We ran DFT (PBEsol) on GeSiO4 in Cmmm ((001) plane strained biaxially by +1.6%) and found that its calculated energy band gap is 2.84 eV.

We ran DFT-LDA on a sheet of ZrCl (-0.8% in-plane biaxial strain) and found that its min. optical phonon freq. at Γ (imag. as negative) is 73.55 cm-1.

We ran PBE+D3(BJ)+SOC on a sheet of InSe (+0.75% in-plane biaxial strain) and found that its calculated direct band gap is 1.278 eV.

We ran revPBE on α-Pt2Si and found that its density of states within about 0.2 eV of the Fermi energy is 0.258 states/eV per atom and its average Fermi velocity is 10.43 10⁵ m/s.

In the lab, unstrained Fe0.5Ni0.5 (alloy, Fm-3m) shows a saturation moment per atom of 1.69 μB (experimental value quoted from Swartzendruber et al.). We ran r2SCAN meta-GGA on L10 FeNi ((100) plane strained biaxially by +1.5%) and found that its net spin moment is 1.74 μB per atom.

We ran DFT (PBE) on BeFeNi2 in P4/mmm (+2.25% biaxial strain in the (001) plane) and found that its net spin moment is 0.82 μB per atom.

We ran r2SCAN meta-GGA on Pt3Ti3GeSi2 in P-62m ((0001) plane strained biaxially by +2%) and found that its unit-cell parameter a is 6.560 Å, its lattice parameter c is 3.736 Å, its mass per unit volume is 10.23 g/cc, its mean nearest-neighbour (NN) spacing is 2.529 Å, its shortest Ge–X distance (X in the first shell) is 2.590 Å and its maximum distance from Ge to its first-shell neighbors is 2.710 Å.

When Mg4GeSiO8 in P3m1 (+3% biaxial strain in the (0001) plane, other dimensions held) is calculated with rigid-ion Morse (force field), the elastic strain energy is 12.66 meV per atom and the average in-plane stress (tensile positive) is 5.593 GPa.

When Sn2SSe3 in P3m1 is calculated with r2SCAN+D3(BJ), the average volume per atom is 25.4 Å³ per atom.

We ran PBE+U on Al3VAg4O8 in R-3m and found that its unit-cell parameter a is 5.890 Å and its lattice parameter c is 17.83 Å.

We ran DFT (PBEsol) on RuZrPb2O6 in P4/mmm and found that its average volume per atom is 13.2 Å³ per atom.

When ZnGeN2 in R3m is calculated with DFT-LDA, the stiffness matrix element C44 is 75.22 GPa, the polycrystalline Poisson's ratio ν (Hill average) is 0.294, the v_L (polycrystal) is 6.875 km/s, the transverse sound velocity v_t of the polycrystalline aggregate is 3.713 km/s and the elastic Debye temperature θ_D is 551.1 K.

When Mo6BC3 in Amm2 is calculated with BLYP (remark: doubtful: it includes the strain energy of another functional's geometry), the formation energy is 0.15 eV atom⁻¹.

We ran PET-OMat-S (machine-learned potential) on AlBNAs in R3m and found that its polycrystalline shear modulus in the Voigt-Reuss-Hill approximation is 97.51 GPa, its E_Hill is 238.2 GPa, its stiffness matrix element C11 is 310.9 GPa, its stiffness matrix element C12 is 64.58 GPa, its stiffness matrix element C13 is 53.72 GPa and its stiffness matrix element C33 is 317.1 GPa.

We ran DFT-LDA on SrSnO2 in P4mm (remark: doubtful: it includes the strain energy of another functional's geometry) and found that its formation energy is -2.19 eV atom⁻¹.

When C14 Laves phase NbFe2 in P63/mmc is calculated with DFT (PBEsol), the net spin moment is 0.70 μB per atom.